Simulation summary

compound  space group  system  functional  remark  result  expt.
Hg2ZnSb2  P3m1  +1% biaxial strain in the (0001) plane, other dimensions held  PBEsol+D3(BJ)  -  D(E) averaged from about 0.2 eV below to about 0.2 eV above E_F 0.436 states/eV per atom  -
Sc5GaAs6  P4/mmm  -  PBEsol  -  E_form -1.14 eV/atom  -
CrBrI2  Amm2  -  LDA  not the ground state  net magnetization 0.75 Bohr magnetons per atom  -
ordered Cs0.5Rb0.5CdSb0.5As0.5  P1  -  r²SCAN  -  E_form -0.52 eV/atom  -
AuBiO2  P6_3/mmc  -  LDA+U  -  cell volume per atom 17.8 Å3/atom  -
Ca4BiTe2Br  P2  -  vdW-DF-cx  doubtful: it includes the strain energy of another functional's geometry  E_form -1.63 eV/atom  -
Mn2NiSn  P4/mmm  -  HISS  doubtful: it relaxed to a cell whose proportions differ from the given one's by over 8%  lowest zone-center optical phonon frequency (negative if imaginary) 103.5 cm^-1  -
CuNbS3  C2/m  -  PBEsol  -  E_form -0.56 eV/atom  -
TlSbF4  C2  -  r²SCAN  -  density ρ 5.830 g/cm3; mean distance to the closest neighbouring atom 2.117 angstrom; ⟨d_NN⟩ (Tl site, 8-fold coordination) 2.923 angstrom  -
TaCr2Mo8  C2/m  constrained to the TaW2Mo8 lattice  HSE06  -  D(E) averaged from about 0.4 eV below to about 0.4 eV above E_F 0.440 states/eV per atom  -
D019 Ni3Sn  -  ε_[0001] = +2%, uniaxial  PBEsol  -  cell volume per atom 12.5 Å3/atom  unstrained Ni3Sn (P63/mmc): volume = 12.89 Å³/atom (diffraction)
La3Ru2Ga3  C2/m  -  HSE03  -  calculated E_gap 0.00 eV  -
SnSe  F-43m  -  TM  -  energy relative to the I4/mmm phase 354.3 meV per atom  -
C2N2Se3  Pnma  -  PBE0  -  calculated E_gap 3.62 eV  -
Cr3W2  C2/m  -  optB88-vdW  doubtful: it includes the strain energy of another functional's geometry  E_form 0.09 eV/atom  -
MoS2  C2/m  -  RPA@r2SCAN  -  E_form -0.84 eV/atom  MoS2 (P63/mmc): formation enthalpy = -64.96 kcal/mol